BaSr3RhAu [Pmm2] by DFT (PBEsol) → volume 34.1 Å³ per atom
HfGe2 [Cmcm] by MACE-MPA-0 (machine-learned potential) → volume 17.8 Å³ per atom [lab value: volume 18.03 Å³/atom (diffraction)]
Ca3PBr2Cl [#123] by vdW-DF2 → volume 29.5 Å³ per atom
La3LuO6 [#8] by DFT (PBEsol) → volume 15.2 Å³ per atom
Nb12CuPb3 [Fm-3] by r2SCAN meta-GGA → volume 18.6 Å³ per atom
Cs2WO2F4 [C2/m] by MACE-MPA-0+D3(BJ) (machine-learned potential) → volume 20.3 Å³ per atom
Ti4NO [#109] by SevenNet-0 (machine-learned potential) → volume 12.5 Å³ per atom
MoRh2Zn [#123] by DFT-LDA → volume 13.5 Å³ per atom